When PdNi₃Si₄ (Pm) is calculated with PBEsol, the average volume per atom is 12.5 A^3/atom.
When wurtzite indium monoantimonide is calculated with r²SCAN, the average volume per atom is 35.2 A^3/atom. As measured, InSb (F-43m) has a volume of 34.12 Å³/atom (diffraction).
We ran LDA on zinc-blende GeC (F-43m) and found that its average volume per atom is 11.7 A^3/atom.
We ran PET-OMat-S (machine-learned potential) on Ti₂AgCu₃Al₂ (Pm) and found that its average volume per atom is 14.7 A^3/atom.
We ran PET-OMat-S (machine-learned potential) on FeCo₂NiB₄ (Pm) (+1% uniaxial strain along [010]) and found that its average volume per atom is 7.8 A^3/atom.
We ran r²SCAN on Zn₃SeTe₂ (P3m1) and found that its average volume per atom is 26.6 A^3/atom.
When bismuth(I) iodide (BiI) (Fm3̄m) is calculated with r2SCAN+D3(BJ), the average volume per atom is 37.0 A^3/atom. When BiI (C2/m) is measured, the volume is 39.78 Å³/atom (diffraction).
We ran PBEsol on cubic dirubidium selenide (at 1 GPa) and found that its average volume per atom is 39.6 A^3/atom. In the lab, Rb2Se (Fm-3m) at ambient pressure shows a volume of 42.97 Å³/atom (diffraction).
We ran rigid-ion Morse (force field) on TiSi₂O₆ (C222) (C222 order with 33% unlike pairs) and found that its average volume per atom is 15.4 A^3/atom.
When β-trisilicon tetranitride (P6₃/m) (+1% biaxial strain in the (0001) plane) is calculated with GFN1-xTB (tight binding), the average volume per atom is 11.5 A^3/atom. When unstrained Si3N4 (P63/m) is measured, the volume is 10.40 Å³/atom (295 K, diffraction).
We ran PET-OMAD-S (machine-learned potential) on HfTlAlBi₂ (P4̄m2) (-2.4% biaxial strain in the (100) plane) and found that its average volume per atom is 30.1 A^3/atom.
When Ga₂B₃N₃P₂ (Cm) is calculated with PET-OMat-S (machine-learned potential), the average volume per atom is 10.5 A^3/atom.
When carborundum (SiC) (P6₃/mmc) is calculated with r²SCAN, the average volume per atom is 8.3 A^3/atom. Experiment gives SiC (27-layer polytype, R3m) a volume of 10.34 Å³/atom (diffraction).
When ordered Mg₀.₇₅Zn₀.₂₅O (Pm3̄m) is calculated with PET-OMat-S (machine-learned potential), the average volume per atom is 9.8 A^3/atom.
When Ni₂InSb (Fm3̄m) (at 4 GPa) is calculated with PBE, the average volume per atom is 16.0 A^3/atom.
We ran LDA on WMoS2Te2 (P-6m2) (at 6 GPa) and found that its average volume per atom is 18.9 A^3/atom.
We ran PET-OMat-S (machine-learned potential) on ZrMo₂N₃ (P6₃22) (-2.4% biaxial strain in the (11-20) plane) and found that its average volume per atom is 10.6 A^3/atom.
When GeSi₂O₆ (C2) (+2.4% biaxial strain in the (001) plane) is calculated with PBE, the average volume per atom is 14.2 A^3/atom.
We ran PBE on PbCdF₄ (P4/mmm) (-1.5% uniaxial strain along [110]) and found that its average volume per atom is 15.6 A^3/atom.
When ordered BiTe₀.₅Se₀.₅ (P3m1) (+1.5% uniaxial strain along [11-20]) is calculated with GFN1-xTB (tight binding), the average volume per atom is 28.8 A^3/atom.
When rutile GeO2 (P42/mnm) (at 4.5 GPa) is calculated with SevenNet-l3i5 (machine-learned potential), the average volume per atom is 9.5 A^3/atom. Measurements on GeO2 (P42/mnm) at ambient pressure find a volume of 9.21 Å³/atom (diffraction).
When ordered W₀.₂₅Mo₀.₇₅S₂ (Cmcm) is calculated with PBE+D3(BJ), the average volume per atom is 17.3 A^3/atom.
When Ag₂In₂SSe₃ (C2) is calculated with PBE, the average volume per atom is 28.7 A^3/atom.
We ran PBEsol on cubic barium zirconium oxide (Pm3̄m) and found that its average volume per atom is 14.6 A^3/atom. Experimentally, it has a volume of 14.73 Å³/atom (diffraction).